When KTaO$_{3}$ (potassium tantalum oxide) in Pm$\bar{3}$m is calculated with HSE06@PBE, the calculated bandgap is 3.96 eV. Experimentally, it has a band gap of 3.5 eV (perovskite, approximate).
When Lu$_{3}$ScAg$_{4}$ intermetallic in Im$\bar{3}$m is calculated with PET-MAD-S 1.6 (machine-learned potential), the formation enthalpy is -0.31 eV per atom.
When Sc$_{3}$C$_{2}$I in P$\bar{3}$m1 is calculated with DFT-r2SCAN, the volumetric mass density is 4.618 g/cm^3, the mean NN distance is 2.438 Å, the lattice parameter a is 3.509 Å, the lattice parameter c is 9.637 Å and the average distance from the I site to its 6 nearest neighbors is 3.138 Å.
When La$_{2}$Pd$_{2}$ZnSn intermetallic in Pc (-1.2% biaxial strain in the (100) plane) is calculated with DFT-r2SCAN, the density of states within about 0.4 eV of the Fermi energy is 0.612 states/eV per atom, the energy relative to the unstrained structure is 1.589 meV per atom and the direction-averaged in-plane stress σ$_{ip}$ (positive for tension) is -0.928 GPa.
When wurtzite CdS in P63mc is calculated with DFT-PBEsol, the calculated bandgap is 1.09 eV. Experimentally, CdS (P63mc) has a band gap of 2.45 eV (wurtzite).
We ran GFN1-xTB (tight binding) on NbSSe in R3m (+1.6% biaxial strain in the (0001) plane, other dimensions held) and found that its density of states within about 0.2 eV of the Fermi energy is 1.492 states/eV per atom, its avg. Fermi velocity v$_{F}$ is 1.086 10⁵ m/s, its energy relative to the unstrained structure is 3.761 meV per atom and its direction-averaged in-plane stress σ$_{ip}$ (positive for tension) is 1.989 GPa.
When indium gallium arsenide (In$_{3}$GaAs$_{4}$) in R3m (+1.6% biaxial strain in the (0001) plane) is calculated with DFT-PBEsol, the average volume per atom is 27.4 A^3/atom.
When KNbS3 in R3m is calculated with HSE06@PBE, the calculated minimum direct band gap is 2.532 eV.
We ran DFT-PBE on beta-silver orthovanadate (at 4 GPa) and found that its calculated minimum direct band gap is 0.748 eV.
We ran DFT (LDA) on CdHg2Zn3O6 in Cm (+1.5% biaxial strain in the (100) plane) and found that its calculated bandgap is 0.00 eV.
We ran GLLB-SC on SnSi$_{3}$O$_{8}$ in C2/m (+1% biaxial strain in the (100) plane) and found that its electron band mass is 0.42 m_e.
We ran DFT-PBE on baddeleyite (zirconium oxide) and found that its calculated minimum direct band gap is 3.711 eV. Measurements on it find a smallest direct gap of 5.3 eV (monoclinic, electron energy loss spectroscopy).